First-principles data

CoSb2S2O4F12 (P-1, no. 2)
functional: r2SCAN+U+rVV10
bulk modulus B: 18 GPa

La4NiAu3 (Pmm2, no. 25)
functional: r2SCAN
bulk modulus B: 67 GPa

ZnMo2O7 (P1, no. 1)
functional: r2SCAN
bulk modulus B: 55 GPa

Ni2FeSbO6 (Pna21, no. 33)
functional: r2SCAN+U
bulk modulus B: 161 GPa

CsCl-type TiRe
functional: r2SCAN
bulk modulus B: 241 GPa

NbO2F (Im-3, no. 204)
functional: r2SCAN
bulk modulus B: 62 GPa
experiment: NbO2F (alloy, Pm-3m): bulk modulus 24.8 GPa (synchrotron X-ray diffraction in a diamond anvil cell)

Bi2PoTe2 (P21/m, no. 11)
functional: r2SCAN+rVV10
bulk modulus B: 31 GPa

Mg5VO6 (C2/m, no. 12)
functional: r2SCAN
bulk modulus B: 171 GPa

Mn4VO10 (P42/mnm, no. 136)
functional: r2SCAN+U
bulk modulus B: 244 GPa

Ba2CuTaO6 (Fm-3m, no. 225)
functional: r2SCAN+U
bulk modulus B: 150 GPa

Os3TaO8 (Immm, no. 71)
functional: r2SCAN
bulk modulus B: 288 GPa

TaCuSi (Pnma, no. 62)
functional: r2SCAN
bulk modulus B: 207 GPa

Ca4HfSi4O14·5H2O (P1)
functional: r2SCAN+rVV10
bulk modulus B: 77 GPa

Cu2MgSnS4 (I-4, no. 82)
functional: r2SCAN+rVV10
bulk modulus B: 74 GPa

Ti3CrO (Pm-3m, no. 221)
functional: r2SCAN
bulk modulus B: 147 GPa

GdBrCl (P63mc, no. 186)
functional: r2SCAN+rVV10
bulk modulus B: 26 GPa